1. CoAu5 (No. 12): DFT-r2SCAN magnetization M 0.35 μ_B/atom
2. MnLi3Zn4 (No. 123), constrained to the MnAg3Zn4 lattice: TPSS magnetization M 0.35 μ_B/atom
3. Co2Pd6Ni (No. 69), +1.5% biaxial strain parallel to (001): DFT-r2SCAN magnetization M 0.77 μ_B/atom
4. CsCuF3 (No. 127): DFT-HSE06 magnetization M 0.20 μ_B/atom
5. Mn4Fe2GeSi (No. 115), -2.4% biaxial strain parallel to (001): TM (remark: doubtful) magnetization M 0.50 μ_B/atom
6. GdSbO4 (P2/c): DFT-HSE06 magnetization M 1.17 μ_B/atom
7. TiSn2VSe3S5 (No. 6): r2SCAN+D3(BJ) magnetization M 0.11 μ_B/atom
8. Ti2AgAl3 (No. 194): vdW-DF-C09 magnetization M 0.15 μ_B/atom
9. MnFe8Pd3 (No. 47): PBEsol+SOC magnetization M 2.19 μ_B/atom
10. Li2EuGeS4 (No. 121), +0.75% biaxial strain parallel to (100): DFT-HSE06 magnetization M 0.88 μ_B/atom
11. CaMn2O5 (No. 59), [001] axis strained uniaxially by +1%: DFT-HSE06 magnetization M 0.00 μ_B/atom
12. MnCo2InN (P4/mmm), +1.6% uniaxial strain along [001], other dimensions held: DFT-PBEsol magnetization M 0.80 μ_B/atom
13. FeZn6 (No. 225), ferromagnetic (111) planes stacked antiferromagnetically: MS-B86bl magnetization M 0.00 μ_B/atom
14. Co3Pd2Ni (Imma): r2SCAN+rVV10 magnetization M 1.24 μ_B/atom
15. NiAgIr6 (No. 123), constrained to the PtAgIr6 lattice: HSE12s (remark: doubtful: the run may have ended in a false, metastable or unconverged electronic or spin state) magnetization M 0.76 μ_B/atom
16. Fe9Al2Ge (No. 164): DFT-r2SCAN magnetization M 1.82 μ_B/atom
17. isoferroplatinum (FePt3), [111] axis strained uniaxially by +1.6%: SCAN (remark: not the ground state) magnetization M 1.16 μ_B/atom; vs lab value: unstrained FePt3 (disordered, Fm-3m): saturation moment per atom 1 μB (disordered by plastic deformation, 24.9 at.% Fe)
18. TaFeB (No. 63), at a pressure of 8 GPa: DFT-r2SCAN magnetization M 0.70 μ_B/atom
19. MnTe (F-43m), +1.5% biaxial strain in the (111) plane: DFT-r2SCAN magnetization M 2.50 μ_B/atom
20. Ti2Cu3 (I4/mmm), +0.75% shear strain between [001] and [100]: DFT-r2SCAN magnetization M 0.28 μ_B/atom
21. inverse Heusler Mn2FeGa (No. 216): mBEEF magnetization M 1.73 μ_B/atom; vs lab value: Mn2FeGa (tetragonal Heusler (D0_22-type), I4/mmm): saturation moment per atom 0.1775 μB (5 K, magnetometry)
22. CoNi3Cu4 (No. 160): DFT-r2SCAN magnetization M 0.45 μ_B/atom
23. HfRhCoGa (F-43m): DFT-PBEsol magnetization M 0.22 μ_B/atom
24. Ni2Cu3 (Immm), +2% biaxial strain in the (100) plane, other dimensions held: DFT-HSE06 magnetization M 0.35 μ_B/atom